LiGaO2 (Pna21) by r2SCAN0 -> volume 10.5 Å3/atom; vs lab value: volume = 10.75 Å³/atom (diffraction)
Sr2SnSe5 (P21212) by HSE06, corrected for spin-orbit coupling -> theoretical bandgap energy 1.85 eV
MoI2 (Cmce) by MS2 -> lattice parameter along the a axis 16.906 Å, unit-cell edge length b 12.724 Å, c-axis lattice parameter 12.714 Å; vs lab value: a = 15.803, b = 12.562, c = 12.562 Å (diffraction, on the paper's own axes)
AlSb (F-43m), on the r2SCAN+rVV10 structure by r2SCANh -> theoretical minimum vertical gap between the valence and conduction bands 2.55 eV; vs lab value: smallest direct gap = 2.22 eV (single crystal, 300 K, p-type, electroreflectance)
CaFeSi2O6 (C2/c) by MS2 -> net spin moment 0.00 μB per atom
CuAl2-type Mn2B by rVV10 -> lattice parameter along the a axis 5.080 Å, c-axis lattice parameter 4.156 Å; vs lab value: a = 5.15, c = 4.21 Å (CuAl2 type (C16))
Co2FeGa (Fm-3m) by AM05 -> formation energy from the elements -0.23 eV per atom; vs lab value: formation enthalpy = -103 kJ/mol, or -0.267 eV per atom (give or take 0.027, at 298 K, by direct synthesis calorimetry)
cubic perovskite TlMnCl3 (Pm-3m) by r2SCAN+D4 -> theoretical minimum vertical gap between the valence and conduction bands 3.62 eV
Na2Mg(CO3)2 (R-3) by HSE06 -> isotropic shear modulus 38.3 GPa, isotropic Young's modulus 96.8 GPa, Poisson's ratio of a randomly oriented polycrystal 0.265, elastic tensor component C11 177 GPa, elastic tensor component C12 46.3 GPa, elastic tensor component C13 26.4 GPa
Li2In2GeS6 (Cc) by r2SCAN+D3 -> volume 22.3 Å3/atom; vs lab value: volume = 22.29 Å³/atom (296 K, diffraction)
double perovskite Ba2MgWO6 (Fm-3m) by r2SCAN+D3 -> static dielectric constant ε0 19.8; vs lab value: static permittivity = 19 (complex perovskite, at microwave frequency)
Ca10Ge16B6O51 (Pba2) by B3LYP -> theoretical minimum vertical gap between the valence and conduction bands 5.10 eV
cubic BN by r2SCAN -> isotropic shear modulus 403 GPa, isotropic Young's modulus 901 GPa, Poisson's ratio of a randomly oriented polycrystal 0.117, elastic tensor component C11 824 GPa, elastic tensor component C12 176 GPa, elastic tensor component C13 176 GPa; vs lab value: shear modulus = 409 GPa (cubic), Young's modulus = 900 GPa (cubic, polycrystal, 298 K, binderless sintered, grain size 2-12 um), Poisson's ratio = 0.12 (single crystal, dense-aggregate value from single-crystal elastic constants), C11 = 820 GPa, C12 = 190 GPa (cubic (c-BN))
L12 PdAu3 (Pm-3m) by r2SCAN+rVV10 -> formation energy from the elements -0.09 eV per atom; vs lab value: PdAu3 (alloy, Fm-3m): formation enthalpy = -32 kJ/mol (298 K, direct reaction calorimetry)
RbPSe6 (Pca21) by vdW-DF3-opt2 -> volume 27.9 Å3/atom; vs lab value: volume = 28.92 Å³/atom (293 K, diffraction)
RbBO2 (R-3c) by HSE06 -> formation energy from the elements -2.34 eV per atom; vs lab value: formation enthalpy = -971 kJ/mol, or -2.516 eV/atom (298 K)
geikielite (MgTiO3) (R-3) by HSEsol (remark: without LO-TO splitting) -> highest phonon wavenumber at q = 0 (without LO–TO splitting) 736 1/cm; vs lab value: highest zone-centre phonon = 714 cm⁻¹ (powder, 293 K, Raman spectroscopy)
KPb2Cl5 (P21/c) by LAK -> volume 28.5 Å3/atom; vs lab value: volume = 27.44 Å³/atom (diffraction)
marcasite-type RuP2 (Pnnm), structure relaxed at the r²SCAN level by DD-r2SCANH with spin-orbit coupling -> theoretical minimum vertical gap between the valence and conduction bands 1.43 eV
rock-salt LaS (Fm-3m) by PBE -> compression modulus 81 GPa; vs lab value: bulk modulus = 83 GPa (fcc)
tetragonal Heusler Rh2FeSn by vdW-DF-cx -> volume 14.7 Å3/atom
Heusler Ru2HfSn (Fm-3m) by optB86b-vdW -> lattice parameter along the a axis 6.402 Å
zincblende GaAs (F-43m) by r2SCANh -> volume 22.6 Å3/atom; vs lab value: volume = 22.59 Å³/atom (diffraction)
rutile MgF2 by OFR2 (remark: without LO-TO splitting) -> highest phonon wavenumber at q = 0 (without LO–TO splitting) 517 1/cm; vs lab value: highest zone-centre phonon = 515 cm⁻¹ (polarized Raman scattering at room temperature)